Simulation summary

1. ordered Cd0.5Zn0.5S (R3m, no. 160), aluminum at the zinc position (site 2 of 2), substituted fraction x = 1/8: DFT-LDA theoretical largest gap near E_F 0.858 eV, theoretical ε(lowest unoccupied) − ε(highest occupied) 0.000 eV
2. Sc8InGaAl2N12 (P-1, no. 2), neutral scandium monovacancy (site 1 of 4), 24-atom host supercell: DFT (PBE) theoretical largest gap near E_F 1.248 eV, theoretical ε(lowest unoccupied) − ε(highest occupied) 0.000 eV
3. WMo2S3Se3 (Cm), neutral Cu interstitial, 27-atom cell: r2SCAN+rVV10 theoretical largest gap near E_F 0.695 eV, theoretical ε(lowest unoccupied) − ε(highest occupied) 0.000 eV
4. ordered W0.5Mo0.5S2 (P-3m1, no. 164), chromium at the molybdenum position, substituted fraction x = 1/8: hybrid DFT (HSE06) (remark: doubtful) theoretical largest gap near E_F 0.906 eV, theoretical ε(lowest unoccupied) − ε(highest occupied) 0.906 eV [experiment: undoped W0.5Mo0.5S2 (alloy, P63/mmc): band gap = 1.4 eV (photoluminescence at ambient conditions)]
5. Ge2SiN4 (Pm, no. 6): hybrid DFT (HSE06) theoretical largest gap near E_F 4.470 eV, theoretical ε(lowest unoccupied) − ε(highest occupied) 4.470 eV
6. ordered In0.5Ga0.5Se (P-6m2, no. 187): DFT (PBEsol) theoretical largest gap near E_F 0.387 eV, theoretical ε(lowest unoccupied) − ε(highest occupied) 0.387 eV
7. ordered CdS0.6Se0.4 (R3m, no. 160): PBE0 theoretical largest gap near E_F 2.343 eV, theoretical ε(lowest unoccupied) − ε(highest occupied) 2.343 eV
8. Zn4HfSiO8 (I-4, no. 82), neutral hafnium self-interstitial, 28-atom host supercell: HSE06@PBE theoretical largest gap near E_F 1.310 eV, theoretical ε(lowest unoccupied) − ε(highest occupied) 1.266 eV